Computed values

A neutral ruthenium-site vacancy (V(Ru)) (site 2 of 3) in orthorhombic Ru3Ir5 in Amm2 (Ir-rich limit, 32-atom supercell) was studied in r²SCAN, where its formation enthalpy equals 1.66 eV.

A neutral mercury-site vacancy (V(Hg)) in tetragonal FePt2Hg in P4/mmm (32 atoms/cell) was studied in r²SCAN, where its average DOS within approximately ±0.4 eV of the Fermi level equals 0.511 states/eV per atom, its spin polarisation near the Fermi level equals -51.29 % and its largest on-site spin moment equals 3.490 Bohr magnetons.

hexagonal Ni2AsBi (11-20) in P-6m2 (7.6 Å slab) was studied in GGA-PBE, where its average DOS within approximately ±0.2 eV of the Fermi level equals 0.637 states/eV per atom.

Within r²SCAN, neutral chlorine on the iodine site (Cl(I)) in tetragonal CsRbClI in P4mm (32-atom simulation cell, with respect to the elemental phases) is found to have a formation enthalpy of -0.81 eV.

A neutral N interstitial in ZnGeN2 in P3m1 (36-atom cell, from the pure elements) was studied in PET-OMat-S+D3(BJ) (machine-learned potential), where its formation enthalpy equals 3.17 eV.

Within GGA-PBE, rutile molybdenum(IV) oxide (100) in P4_2/mnm (11.7 Å slab) is found to have a mean nearest-neighbor separation of 1.978 angstrom, a slab thickness between the outermost nuclei of 11.37 angstrom and a min. internuclear distance of 1.921 angstrom.

Within GGA-PBE, a neutral Ta vacancy (site 2 of 2) in LuScTa2O8 in C2 (24-atom cell) is found to have a theoretical widest gap in the density of states around EF of 3.179 eV and a theoretical electronic gap between occupied and empty levels of 0.000 eV.

cubic Mg3Cd (111) in Pm-3m (10.0 Å slab) was studied in r²SCAN (remark: doubtful: it includes the strain energy of another functional's geometry), where its γ_surf equals 0.55 J/m^2.

A 2D sheet of SnPt2S3Se3 was studied in GGA-PBEsol (remark: doubtful), where its ionization energy equals 5.54 eV.

As measured, RbH (Fm-3m) has a volume of 27.50 Å³/atom (diffraction). Within revPBE+D3(BJ), NaCl-type rubidium hydride is found to have an atomic volume of 27.1 A^3/atom.

Within BLYP, a neutral aluminum-site vacancy (V(Al)) in tetragonal Na2Al2SiGe in P4mm (24 atoms/cell) is found to have an average DOS within approximately ±0.4 eV of the Fermi level of 0.237 states/eV per atom.

Tungsten incorporated on the niobium sublattice (W(Nb)) (next to 3 C and 3 N) in rhombohedral Ti3Nb2C2N3 in R3m (W doping level: 16.7%) was studied in GGA-PBE, where its lattice constant a equals 3.060 angstrom, its c equals 38.00 angstrom, its average distance from the dopant site to its 6 nearest neighbors equals 2.168 angstrom and its per-atom volume change ΔV/V0 equals -0.404 %.

monoclinic SbNbS4 in P2/m was studied in DFT-LDA, where its average DOS within approximately ±0.2 eV of the Fermi level equals 0.197 states/eV per atom.

Experiment gives LaB6 (Pm-3m) a formation enthalpy of -400 kJ/mol (cubic hexaboride). Within AM05, cubic lanthanum hexaboride in Pm-3m (remark: doubtful: it includes the strain energy of another functional's geometry) is found to have a heat of formation of -0.53 eV per atom.

Experiment gives bulk CdSe (sphalerite, F-43m) a band gap of 1.7 eV (300 K, direct). zinc-blende cadmium(II) selenide (110) (11.0 Å slab) was studied in MS2, where its theoretical Eg equals 1.53 eV.

Within PET-OMAD-S (machine-learned potential), orthorhombic TaW (010) in Cmmm (4.6 Å slab) is found to have a γ_surf of 2.90 J/m^2.

wurtzite indium monoantimonide (11-20) (9.2 Å slab) was studied in GGA-PBEsol, where its mean nearest-neighbor separation equals 2.803 angstrom, its slab thickness between the outermost nuclei equals 7.441 angstrom and its min. internuclear distance equals 2.789 angstrom.

In the lab, GaTe (C2/m) shows a band gap of 1.67 eV (nanostructure, 4 layers, room-temperature photoluminescence peak). Within HSE06@PBE, a 2D sheet of rhombohedral gallium monotelluride in R3m (1-layer) is found to have a theoretical Eg of 2.16 eV.

When undoped GeO2 (rutile, P42/mnm) is measured, the band gap is 4.68 eV (10 K, optical absorption). Aluminum incorporated on the germanium sublattice (Al(Ge)) in α-cristobalite germanium oxide in P4_12_12 (on 1 of 8 sublattice sites) was studied in GGA-PBE, where its theoretical widest gap in the density of states around EF equals 3.313 eV and its theoretical electronic gap between occupied and empty levels equals 0.000 eV.

Antimony incorporated on the silicon sublattice (Sb(Si)) (site 2 of 5) in rhombohedral Ge3Si5 in R3m (on 1 of 20 sublattice sites) was studied in GGA-PBEsol, where its lattice constant a equals 3.929 angstrom, its c equals 38.24 angstrom, its average distance from the dopant site to its 4 nearest neighbors equals 2.591 angstrom and its per-atom volume change ΔV/V0 equals 1.579 %.

A neutral B interstitial in TiP-type ZrAs in P63/mmc (32-atom cell, As-rich) was studied in GGA-PBEsol, where its formation enthalpy equals 2.03 eV.

Phosphorus incorporated on the silicon sublattice (P(Si)) (next to 1 Si and 3 Sn) in trigonal SiSn in P3m1 (on 1 of 12 sublattice sites) was studied in PET-OMat-S (machine-learned potential), where its substitutional energy equals -0.07 eV.

Oxygen incorporated on the nitrogen sublattice (O(N)) (next to 3 Ti and 3 W) in trigonal Ti2TaWN4 in P3m1 (on 1 of 16 sublattice sites) was studied in MS2, where its average DOS within approximately ±0.4 eV of the Fermi level equals 0.379 states/eV per atom.

tetragonal Li4SrS2Br2 in P4/mmm was studied in GGA-PBE, where its lattice constant a equals 4.458 angstrom and its c equals 10.82 angstrom.